DFT results

| crystal | experimental value | theory | volume [Å³/atom] |
|---|---|---|---|
| hcp Y | volume 33.79 Å³/atom (diffraction) | PBE | 33 |